According to GGA-PBEsol, Pb substituting for Pt in Ca2PtNiN (P4/mmm) (1 in 6) has a substitution energy of 0.90 eV.
At the HSE level, La2RhAu3Zn4 (No. 115) shows a density of states within about 0.4 eV of the Fermi energy of 0.477 states/eV per atom.
According to HSE, MgCd3STe3 (No. 156) has a mean atomic volume of 32.1 Å3/atom.
At the LDA (VWN) level, the (0001) Ni3Fe surface (No. 194) (8.0-Å-thick slab) shows a density of states within about 0.2 eV of the Fermi energy of 0.983 states/eV per atom, a spin polarisation of the electronic states near the Fermi level of -65.24 % and a maximum local spin moment of 2.868 μ_B.
At the HSE06+D3(BJ) level, neutral hydrogen at an interstitial site (H_i) in LuSBr (No. 59) (24 atoms/cell) shows a calculated largest spacing between adjacent energy levels near the Fermi level of 1.473 eV, a calculated HOMO-LUMO gap of 1.439 eV, a net magnetic moment of the simulation cell (spin only) of 1 μ_B and a maximum local spin moment of 0.416 μ_B.
At the GGA-PBEsol level, the (100) K2NaCdF6 surface (No. 87) (12.0-Å-thick slab) shows a surface energy γ of 0.36 J/m².
According to LDA, the (11-20) Mg2YCu2Ge2 surface (No. 166) (8.4-Å-thick slab) (remark: doubtful: it includes the strain energy of another functional's geometry) has a surface energy γ of 1.29 J/m².
According to HSE, the (10-11) SrMg2As2 surface (No. 164) (6.8-Å-thick slab) has a calculated band-gap energy of 2.18 eV.
At the PET-MAD-S 1.6 (machine-learned potential) level, CsRbCaCl4 (No. 107) shows a mean atomic volume of 34.6 Å3/atom.
According to GW (G0W0 from r²SCAN), cubic MgO2 has a calculated largest spacing between adjacent energy levels near the Fermi level of 8.014 eV and a calculated HOMO-LUMO gap of 8.014 eV. In the lab, MgO2 (Pa-3) shows an optical gap of 4.41 eV (nanostructure, UV-Vis absorption).
According to GGA-PBEsol, RbGaP (No. 12) has a vt (polycrystal) of 2.208 km s⁻¹ and a θD from elastic constants of 249.5 K.
At the OFR2 level, a palladium dopant on a copper site (Pd_Cu) (site 2 of 2) in Cu3Al (No. 139) (dopant: Pd, 16.7%) shows a density of states within about 0.4 eV of the Fermi energy of 0.317 states/eV per atom.
At the LDA level, a neutral Te vacancy (site 3 of 7) in WMo3STe7 (Cm) (24-atom cell, from the pure elements) (remark: doubtful: it includes the strain energy of another functional's geometry) shows an energy of formation of 3.39 eV.
At the HSE level, a neutral C interstitial in ZrRh2Cu (P4/mmm) (32-atom cell) shows a density of states within about 0.4 eV of the Fermi energy of 0.202 states/eV per atom.
At the optB86b-vdW level, GaAl2P2Sb (Cm) (remark: doubtful) shows a directionally averaged hole effective mass (harmonic mean) of 0.397 m₀.
At the v2-sregTM level, an iron dopant on a titanium site (Fe_Ti) in Sr3Ti2RhO9 (No. 164) (sublattice concentration 1/6) (remark: doubtful: the result may owe much to the strain of another method's geometry) shows a density of states within about 0.4 eV of the Fermi energy of 0.260 states/eV per atom, a spin polarisation of the electronic states near the Fermi level of -50.03 %, a net magnetic moment of the simulation cell (spin only) of 4.982 μ_B and a maximum local spin moment of 1.930 μ_B.